Relaxed structures from a DFT study of interstitial Ni in CdSe (P63mc)

They can include metastable forms and reference structures, such as a clean host or a free molecule. Learned potentials proposed many of the starting structures, and made any amorphous part.

A periodic cell (Cd24NiSe24, charge +1, net moment 1 μB), relaxed in DD-RSH-CAM:
49
Lattice="8.6326 0 -7.0431 -4.3163 7.476 -7.0431 4.3163 7.476 7.0431" pbc="T T T"
Cd 2.163 8.699 -10.57
Cd 4.288 5.012 -10.541
Cd 6.631 8.828 -10.243
Se 4.285 4.967 -7.91
Se 2.136 8.71 -7.931
Se 6.443 8.71 -7.711
Cd 8.479 2.577 -7.194
Cd -0.01 9.949 -7.056
Cd 2.157 6.243 -7.023
Cd 6.425 6.167 -6.992
Cd 4.238 9.98 -6.992
Cd 8.649 9.961 -6.972
Cd 6.434 13.67 -7.035
Ni -2.796 8.36 -5.695
Se 8.675 2.433 -4.428
Se 4.342 2.506 -4.395
Se 6.501 6.198 -4.361
Se -2.206 6.313 -4.409
Se 2.19 6.262 -4.389
Se 0.031 9.97 -4.397
Se 4.345 9.969 -4.364
Se 6.464 13.706 -4.404
Se 8.646 9.998 -4.348
Cd 0.016 5.054 -3.591
Cd 4.323 4.986 -3.498
Cd 8.679 4.97 -3.538
Cd 2.2 8.743 -3.491
Cd 6.507 8.702 -3.513
Cd 10.78 8.706 -3.527
Cd 4.327 12.452 -3.506
Se 2.129 1.226 -0.938
Se -0.038 5.041 -0.937
Se 4.291 4.959 -0.861
Se 8.612 4.951 -0.899
Se 2.13 8.709 -0.857
Se 6.448 8.684 -0.865
Se 10.719 8.678 -0.885
Se -0.067 12.409 -0.906
Se 4.351 12.414 -0.864
Cd 2.142 13.526 -0.12
Cd 2.144 6.212 -0.011
Cd 6.462 6.193 -0.01
Cd 4.297 9.917 0.014
Cd 8.582 9.953 0.001
Se 2.172 6.228 2.629
Se 6.497 6.227 2.645
Se 4.283 10.013 2.662
Cd 6.466 8.746 3.366
Cd 4.334 5 3.49

A periodic cell (Cd24NiSe24), relaxed in DD-RSH-CAM with forces of up to 0.21 eV/Å left:
49
Lattice="8.6326 0 -7.0431 -4.3163 7.476 -7.0431 4.3163 7.476 7.0431" pbc="T T T"
Cd 4.303 5.03 -10.537
Cd 2.183 8.699 -10.544
Se 4.273 4.97 -7.895
Se 2.148 8.719 -7.901
Se 6.466 8.697 -7.81
Cd 8.554 2.496 -7.146
Cd 2.132 6.24 -7.014
Cd 6.443 6.173 -7.014
Cd -0.012 9.95 -6.995
Cd 4.289 9.977 -7.028
Cd 8.639 9.955 -7.001
Cd 6.459 13.698 -7.031
Ni -2.869 8.325 -5.775
Se 8.688 2.373 -4.427
Se 4.342 2.488 -4.384
Se 2.152 6.234 -4.37
Se 6.49 6.189 -4.373
Se -2.247 6.361 -4.42
Se 0.118 10.017 -4.355
Se 4.368 9.968 -4.383
Se 8.638 10.007 -4.367
Se 6.441 13.694 -4.39
Cd 8.654 4.883 -3.57
Cd -0.087 5.069 -3.59
Cd 4.31 4.971 -3.501
Cd 2.239 8.72 -3.485
Cd 6.514 8.692 -3.519
Cd 10.768 8.702 -3.536
Cd 4.306 12.45 -3.49
Cd -1.993 8.834 -3.344
Se 2.186 1.261 -0.907
Se -0.043 4.986 -0.924
Se 4.311 4.963 -0.858
Se 8.63 4.962 -0.911
Se 6.442 8.699 -0.868
Se 10.716 8.696 -0.898
Se -0.058 12.414 -0.901
Se 2.142 8.691 -0.847
Se 4.305 12.433 -0.847
Cd 2.11 13.644 -0.086
Cd 2.133 6.183 -0.016
Cd 6.479 6.202 -0.013
Cd 4.293 9.937 0.026
Cd 8.586 9.953 0.015
Se 2.145 6.212 2.628
Se 6.498 6.263 2.64
Se 4.279 10.007 2.668
Cd 4.337 5.038 3.504
Cd 6.459 8.764 3.461

A periodic cell (Cd24NiSe24), relaxed in DD-RSH-CAM:
49
Lattice="8.6326 0 -7.0431 -4.3163 7.476 -7.0431 4.3163 7.476 7.0431" pbc="T T T"
Cd 2.165 8.709 -10.571
Cd 4.305 5.012 -10.548
Cd 6.605 8.813 -10.215
Se 4.29 4.962 -7.913
Se 2.13 8.71 -7.929
Se 6.437 8.71 -7.681
Cd 8.474 2.598 -7.184
Cd 2.165 6.24 -7.021
Cd 6.42 6.163 -6.978
Cd 4.226 9.983 -6.985
Cd 8.654 9.966 -6.969
Cd 6.443 13.672 -7.036
Ni -2.808 8.362 -5.688
Se 8.673 2.438 -4.422
Se 4.338 2.504 -4.398
Se 6.504 6.197 -4.352
Se -2.201 6.313 -4.418
Se 2.2 6.265 -4.391
Se 0.002 9.954 -4.401
Se 4.334 9.969 -4.358
Se 6.475 13.709 -4.405
Se 8.646 9.994 -4.346
Cd 0.022 5.055 -3.593
Cd 4.327 4.983 -3.496
Cd 8.69 4.977 -3.535
Cd 6.499 8.707 -3.516
Cd 2.175 8.751 -3.501
Cd 4.334 12.462 -3.521
Se 2.118 1.225 -0.944
Se 4.289 4.957 -0.86
Se 8.617 4.952 -0.896
Se -0.039 5.057 -0.94
Se 2.128 8.71 -0.865
Se 6.448 8.68 -0.869
Se 10.725 8.679 -0.886
Se -0.057 12.409 -0.907
Se 4.368 12.409 -0.879
Cd 2.162 13.524 -0.127
Cd 4.293 2.468 -0.017
Cd 2.144 6.218 -0.007
Cd 6.461 6.19 -0.013
Cd 4.297 9.915 0.003
Cd 8.585 9.949 0
Se 2.184 6.234 2.628
Se 6.491 6.217 2.638
Se 4.286 10.015 2.648
Cd 6.462 8.736 3.368
Cd 4.334 4.977 3.491
Cd 2.157 8.714 3.518

A periodic cell (Cd24NiSe24, charge +4), relaxed in DD-RSH-CAM with forces of up to 0.14 eV/Å left:
49
Lattice="8.6326 0 -7.0431 -4.3163 7.476 -7.0431 4.3163 7.476 7.0431" pbc="T T T"
Ni 4.302 7.472 -11.686
Se 4.324 4.951 -7.876
Se 2.165 8.713 -7.876
Se 6.507 8.707 -7.876
Cd 2.184 6.224 -7.037
Cd 6.484 6.216 -7.039
Cd 4.344 9.948 -7.043
Cd 0.011 9.965 -7.038
Se 8.625 2.375 -4.406
Se 4.168 2.562 -4.414
Se 6.456 6.144 -4.41
Se -2.267 6.302 -4.396
Se 2.118 6.298 -4.406
Se 8.624 9.836 -4.435
Se 4.399 9.998 -4.41
Se 0.129 10.06 -4.411
Se 6.571 13.778 -4.404
Cd 2.043 1.293 -3.477
Cd 0.064 4.996 -3.46
Cd 4.242 5.04 -3.495
Cd 8.639 5.056 -3.458
Cd 6.462 8.621 -3.513
Cd 10.789 8.653 -3.483
Cd 2.251 8.771 -3.505
Cd 4.247 12.429 -3.464
Cd 6.218 1.403 -3.399
Cd -1.907 8.884 -3.4
Cd 8.62 12.183 -3.407
Se 0.01 5.006 -0.856
Se 4.318 4.968 -0.874
Se 8.605 4.951 -0.858
Se 2.189 8.7 -0.877
Se 6.462 8.688 -0.885
Se 10.782 8.709 -0.853
Se 4.36 12.434 -0.853
Se 2.151 1.243 -0.845
Se 0.015 12.466 -0.846
Cd 0.004 2.527 -0.053
Cd 10.762 6.199 -0.062
Cd 2.22 13.684 -0.05
Cd 2.199 6.229 0.018
Cd 6.466 6.223 0.027
Cd 4.339 9.946 0.021
Cd 8.621 9.931 0.004
Cd 0.059 9.974 -0.027
Se 2.174 6.183 2.655
Se 6.517 6.301 2.661
Se 4.222 10.024 2.655
Cd 4.375 5.049 3.565

A periodic cell (Cd24NiSe24, charge +4, net moment 2 μB), relaxed in DD-RSH-CAM with forces of up to 0.11 eV/Å left:
49
Lattice="8.6326 0 -7.0431 -4.3163 7.476 -7.0431 4.3163 7.476 7.0431" pbc="T T T"
Ni 4.339 7.483 -12.949
Cd 4.343 4.882 -10.436
Cd 2.079 8.745 -10.431
Se 4.372 4.915 -7.827
Se 2.061 8.7 -7.826
Se 6.496 8.807 -7.829
Cd 2.251 6.221 -6.982
Cd 6.424 6.322 -6.976
Cd 4.254 9.892 -6.983
Cd 4.368 2.418 -6.918
Cd -0.098 9.956 -6.92
Cd 8.659 10.066 -6.926
Se 8.624 2.264 -4.504
Se -2.331 6.35 -4.505
Se 6.69 13.802 -4.504
Se 6.458 6.17 -4.353
Se 2.146 6.283 -4.356
Se 4.39 9.955 -4.359
Se 4.255 2.485 -4.286
Se 8.68 9.91 -4.296
Se 0.042 10.032 -4.287
Cd 8.632 4.894 -3.61
Cd -0.05 5.044 -3.61
Cd 4.409 12.475 -3.63
Cd 4.263 4.982 -3.455
Cd 6.513 8.658 -3.459
Cd 2.198 8.766 -3.458
Cd 2.095 1.252 -3.397
Cd 10.819 8.653 -3.396
Cd -2.071 8.776 -3.389
Cd 0.055 12.51 -3.398
Se 8.434 4.846 -0.962
Se -0.03 5.234 -0.963
Se 4.542 12.353 -0.975
Se 4.231 4.953 -0.811
Se 6.531 8.676 -0.817
Se 2.158 8.814 -0.814
Se 2.007 1.184 -0.706
Se 10.9 8.642 -0.713
Se 0.019 12.618 -0.713
Cd -0.033 2.834 -0.127
Cd 10.514 6.053 -0.119
Cd 2.468 13.55 -0.129
Cd 6.386 6.203 0.061
Cd 2.177 6.333 0.064
Cd 4.386 9.91 0.07
Se 2.173 6.184 2.711
Se 6.529 6.26 2.708
Se 4.277 9.997 2.712

A periodic cell (Cd24NiSe24, charge +4, net moment 2 μB), relaxed in DD-RSH-CAM:
49
Lattice="8.6326 0 -7.0431 -4.3163 7.476 -7.0431 4.3163 7.476 7.0431" pbc="T T T"
Ni 4.347 7.504 -11.413
Se 4.314 5 -7.89
Se 2.164 8.739 -7.886
Se 6.481 8.732 -7.897
Cd 6.477 6.243 -7.042
Cd 2.163 6.253 -7.034
Cd 4.33 9.98 -7.038
Se 8.619 2.454 -4.38
Se 4.164 2.597 -4.434
Se 6.465 6.175 -4.404
Se -2.204 6.264 -4.382
Se 2.121 6.302 -4.398
Se 8.643 9.813 -4.442
Se 4.401 10.012 -4.398
Se 0.162 10.085 -4.431
Se 6.557 13.777 -4.387
Cd 2.072 1.289 -3.486
Cd 4.258 5.062 -3.499
Cd 6.466 8.645 -3.509
Cd 2.257 8.77 -3.507
Cd 4.27 12.446 -3.453
Cd 6.186 1.418 -3.417
Cd 0.089 4.963 -3.442
Cd 8.645 5.091 -3.445
Cd -1.862 8.914 -3.427
Cd 8.621 12.147 -3.42
Se 4.319 5.008 -0.869
Se 2.17 8.735 -0.874
Se 6.465 8.732 -0.877
Se 10.793 8.739 -0.85
Se 2.148 1.267 -0.842
Se 0.009 5.026 -0.837
Se 8.618 4.988 -0.838
Se 0.005 12.489 -0.849
Se 4.339 12.471 -0.842
Cd 0.001 2.545 -0.039
Cd 4.317 2.519 -0.025
Cd 10.773 6.237 -0.043
Cd 2.186 6.258 0.007
Cd 6.471 6.255 0.006
Cd 0.022 9.994 -0.036
Cd 4.321 9.976 0.001
Cd 8.631 9.973 -0.023
Cd 2.191 13.714 -0.043
Se 4.254 10.01 2.646
Se 2.187 6.19 2.654
Se 6.54 6.306 2.653
Cd 4.394 5.071 3.553
Cd 2.188 8.657 3.555
